Calculated properties

formula & symmetry & system & experiment & theory & remark & result \\
\hline
ordered K0.25Rb0.75LiTe & #107 & (001) biaxial strain, ε_∥ = -1.5%, ε_⊥ = 0 & - & N12 & doubtful & orientationally averaged effective hole mass (harmonic average) 0.784 m₀ \\
InCoS$_{2}$ & R$\bar{3}$m & on the lattice of AuCoS2 & - & r2SCAN & - & density of states within about 0.2 eV of the Fermi energy 0.248 states/eV per atom; avg. Fermi velocity v$_{F}$ 4.639 10⁵ m/s \\
B$_{2}$Al$_{4}$N$_{3}$As$_{3}$ & P3m1 & - & - & PET-OMat-S (machine-learned potential) & - & lowest zone-center optical phonon frequency (negative if imaginary) -103.3 1/cm \\
Bi$_{3}$SbS$_{3}$ & P2$_{1}$/m & +2% biaxial strain in the (100) plane, other dimensions held & - & LDA & - & theoretical bandgap 0.6 eV \\
Li2Ta2SeTe3 & P3m1 & at 2 GPa & - & HSE06 & - & volume change -3.017 % \\
Mn$_{2}$NiSn$_{3}$ & Cmmm & - & - & PBEsol+DMFT & - & highest long-lived on-site d-electron moment in the paramagnetic (PM) phase 2.880 μB; maximum instantaneous local moment of a d shell 3.191 μB \\
Sr2NH & Fd-3m & - & - & PBEsol & - & orientationally averaged effective hole mass (harmonic average) 4.130 m₀ \\
CuPtNi$_{2}$Al$_{2}$ & Amm2 & - & - & EAM (force field) & - & cell volume per atom 13 Å³ per atom \\
CoNi$_{2}$Si$_{4}$ & R$\bar{3}$m & - & - & PBEsol & without LO-TO splitting & ω$_{max}$(Γ) 399 1/cm \\
CdIn$_{2}$SiO$_{6}$ & R$\bar{3}$ & - & - & HSE06 & - & theoretical bandgap 2.8 eV \\
Cd$_{3}$MnS$_{2}$Se$_{2}$ & R$\bar{3}$m & - & - & r2SCAN & doubtful: it includes the strain energy of another functional's geometry & formation enthalpy -0.7 eV per atom \\
SnSb$_{4}$Se$_{7}$ & P$\bar{3}$m1 & - & - & BEEF-vdW & - & cell volume per atom 30 Å³ per atom \\
CuSnSb2 & I-42d & - & - & r2SCAN & without LO-TO splitting & ω$_{max}$(Γ) 204 1/cm \\
CdS & R3m & - & CdS (P63mc): Poisson's ratio 0.364 (isotropic average of measured elastic constants), transverse speed of sound 1.8 km/s (300 K), Debye temperature 216 K (calorimetric, low-temperature limit, T = 0; Mn impurity present); CdS (wurtzite, P63mc): longitudinal speed of sound 4.24 km/s & PBEsol & - & elastic constant C$_{33}$ 95.42 GPa; elastic constant C$_{44}$ 15.10 GPa; VRH Poisson's ratio 0.370; longitudinal wave speed c$_{L}$ in a polycrystal 4.174 km/s; v$_{t}$ (polycrystal) 1.896 km/s; Debye temperature from elastic wave velocities 218.5 K \\
TaVIr$_{2}$ & P4/mmm & P4/mmm order with 0% unlike pairs & - & r2SCAN & - & density of states within about 0.4 eV of the Fermi energy 0.826 states/eV per atom \\
V$_{3}$Mn$_{4}$Si & Pmmm & - & - & r2SCAN & doubtful & density of states within about 0.2 eV of the Fermi energy 0.309 states/eV per atom; electron spin polarization in an energy window around E$_{F}$ 73.90 %; maximum spin magnetic moment on a single atom 3.094 μB \\
HgAsP & C2 & -2.4% uniaxial strain along [010] & - & PBEsol & - & cell volume per atom 21 Å³ per atom \\
SiS2 & P21/c & on the lattice of GeS2 & - & r2SCAN+rVV10 & - & lowest zone-center optical phonon frequency (negative if imaginary) 19.42 1/cm \\
Ti$_{5}$Ta & Amm2 & - & - & PET-OMat-S (machine-learned potential) & - & modulus of rigidity (Hill average) 28.46 GPa; Young's modulus (Voigt–Reuss–Hill average) 78.91 GPa; VRH Poisson's ratio 0.386; longitudinal wave speed c$_{L}$ in a polycrystal 4.811 km/s; v$_{t}$ (polycrystal) 2.070 km/s; Debye temperature from elastic wave velocities 268.1 K \\
Si$_{4}$Se$_{5}$S & C2/m & - & - & WC & - & theoretical bandgap 0.0 eV \\
ZrSeTe & C2/m & +0.8% uniaxial strain along [010] & - & r2SCAN+D3(BJ) & - & lattice constant a 14.44 Å; length of lattice vector b 3.922 Å; cell parameter along the c axis 6.719 Å; D$_{calc}$ 5.762 g/cm^3; average nearest-neighbor distance 2.756 Å; shortest Zr–X distance (X in the first shell) 2.681 Å \\
Li$_{10}$SnP$_{2}$S$_{12}$ & P4$_{2}$mc & - & - & MACE-MPA-0 (machine-learned potential) & - & cell volume per atom 20 Å³ per atom \\
PtPd$_{2}$NiGe$_{4}$ & Pm & +3% uniaxial strain along [001] & - & r2SCAN & - & density of states within about 0.2 eV of the Fermi energy 0.311 states/eV per atom; elastic strain energy 5.238 meV per atom; longitudinal stress in uniaxial tension (+) or compression (−) 3.619 GPa \\
AlBiS$_{2}$ & P2/c & - & - & HSE06 & - & theoretical bandgap 0.0 eV \\